Na3PS4 (P-43m); hybrid DFT (HSE06); atomic volume: 40 Å3/atom; vs expt.: Na3PS4 (P-421c): volume 21.44 Å³/atom (300 K, diffraction)
FeO2 (P-31m); DFT (r2SCAN); atomic volume: 9 Å3/atom; vs expt.: FeO2 (P1): volume 14.21 Å³/atom (diffraction)
CdTl2GeTe4 (No. 121); hybrid DFT (HSE06); atomic volume: 33 Å3/atom; vs expt.: volume 31.08 Å³/atom (175 K, diffraction)
pyrophyllite dehydroxylate (Al2Si4O11); r²SCAN+D4; atomic volume: 13 Å3/atom; vs expt.: volume 13.06 Å³/atom (diffraction)
VScH6 (No. 123); DFT (PBEsol); atomic volume: 6 Å3/atom
alpha-Cu2BaSe2; DFT (r2SCAN); atomic volume: 22 Å3/atom; vs expt.: volume 21.75 Å³/atom (diffraction)
La2GeCl2 (No. 164); DFT (PBE); atomic volume: 33 Å3/atom
NaBa2Cd6 (I41/amd); DFT (r2SCAN); atomic volume: 29 Å3/atom
AgCl3 (No. 5); DFT (PBE); atomic volume: 31 Å3/atom
ZrCo2Be2 (C2/m); DFT (r2SCAN); atomic volume: 12 Å3/atom
BeNaSb (No. 194); DFT (r2SCAN); atomic volume: 23 Å3/atom; vs expt.: volume 23.10 Å³/atom (diffraction)
FeGeOsO6 (No. 149); r²SCAN+U; atomic volume: 10 Å3/atom
Na4MoO5 (F-43m); DFT (r2SCAN); atomic volume: 20 Å3/atom; vs expt.: Na4MoO5 (P-1): volume 12.72 Å³/atom (diffraction)
CdLiI3 (No. 164); r²SCAN+rVV10; atomic volume: 35 Å3/atom
lutetium oxychloride (LuOCl) (No. 166); rev-vdW-DF2; atomic volume: 18 Å3/atom
Ag3KS2 (No. 164); HSEsol; atomic volume: 27 Å3/atom